Calculated properties

With r²SCAN, we obtain for TaNbPdAu (space group P4mm) a cell volume per atom of 17.0 Å³ per atom.
Calculations on FePt5Sb (space group #123) with r²SCAN yield a cell volume per atom of 16.7 Å³ per atom.
With r²SCAN, we obtain for Ca3Mg4Pt4 (space group #71) a cell volume per atom of 21.1 Å³ per atom.
Calculations on CrRu3 (space group #194) with r²SCAN yield a cell volume per atom of 13.4 Å³ per atom.
Calculations on ScZr3C4 (space group #13) with r²SCAN yield a cell volume per atom of 13.0 Å³ per atom.
With r2SCAN+rVV10, we obtain for AsO2 (arsenic dioxide) (space group #11) a cell volume per atom of 13.8 Å³ per atom. Experiment gives AsO2 (Pnma) a volume of 13.63 Å³/atom (diffraction).
With r²SCAN, we obtain for Gd3CdAlS7 (space group #173) a cell volume per atom of 21.7 Å³ per atom.
Calculations on Ti2Ta5 (space group #139) with r²SCAN yield a cell volume per atom of 17.9 Å³ per atom.
Calculations on LaYAl (space group #107) with r²SCAN yield a cell volume per atom of 29.3 Å³ per atom.
With r²SCAN, we obtain for BaCu2S2 (space group #141) a cell volume per atom of 25.0 Å³ per atom. Measurements on BaCu2S2 (Pnma) find a volume of 19.51 Å³/atom (diffraction).
Calculations on Sc4SnAsSe2 (space group #10) with r²SCAN yield a cell volume per atom of 21.8 Å³ per atom.
Calculations on Zr3Ni3Sb4 (space group #220) with r²SCAN yield a cell volume per atom of 18.8 Å³ per atom. Experimentally, Zr3Ni3Sb4 (I-43d) has a volume of 18.60 Å³/atom (295 K, diffraction).
Calculations on Co4Ir5 (space group #139) with r²SCAN yield a cell volume per atom of 13.0 Å³ per atom.
With r²SCAN, we obtain for CePd2Sn2 (space group P21/m) a cell volume per atom of 22.5 Å³ per atom.
With r²SCAN, we obtain for ScGa5 (space group #65) a cell volume per atom of 17.3 Å³ per atom.
Calculations on Mg3Ni6Si2 (space group Im-3m) with r²SCAN yield a cell volume per atom of 13.3 Å³ per atom.
Calculations on ZnCo3O7 (space group R-3) with r2SCAN+U yield a cell volume per atom of 10.2 Å³ per atom.
Calculations on Li2CaRuF8 (space group Cmmm) with r²SCAN yield a cell volume per atom of 12.3 Å³ per atom.
Calculations on Nb3V3Sb2 (space group #25) with r²SCAN yield a cell volume per atom of 16.7 Å³ per atom.
Calculations on CaRhPtGa2 (space group #119) with r²SCAN yield a cell volume per atom of 18.2 Å³ per atom.
Calculations on TiN (titanium nitride) (space group #160) with r²SCAN yield a cell volume per atom of 9.6 Å³ per atom. Experimentally, TiN (Fm-3m) has a volume of 9.51 Å³/atom (diffraction).
Calculations on Ca2Rh2Sn (space group C2/c) with r²SCAN yield a cell volume per atom of 22.1 Å³ per atom.
Calculations on Zn6GaAl (space group #123) with r²SCAN yield a cell volume per atom of 15.0 Å³ per atom.
With r2SCAN+rVV10, we obtain for C16H13ClO2 (space group P1) a cell volume per atom of 9.9 Å³ per atom.